Within DFT (PBEsol), zircon-type LuPO$_4$ (pressurized to 6 GPa) is found to have an average volume per atom of 11.1 Å^3/atom. In experiments on LuPO4 (I41/amd) at ambient pressure, the volume is 11.40 Å³/atom (diffraction).
Within rev-vdW-DF2, alpha-MgH$_2$ (pressurized to 7.5 GPa) is found to have an average volume per atom of 9.2 Å^3/atom. In the lab, MgH2 (P42/mnm) at ambient pressure shows a volume of 10.27 Å³/atom (diffraction).
Within DFT (r2SCAN), wurtzite BP (space group P63mc) (+3% uniaxial strain along [0001], other dimensions held) is found to have a calculated band gap of 1.20 eV. Measurements on unstrained BP (F-43m) find a band gap of 2.0 eV (300 K).
Within DFT (PBE), antifluorite Mg$_2$Si (under uniaxial strain of -2.25% in the [110] direction) is found to have an E$_{strained}$ − E$_{unstrained}$ of 3.830 meV/atom and a tension-positive uniaxial stress of -2.501 GPa.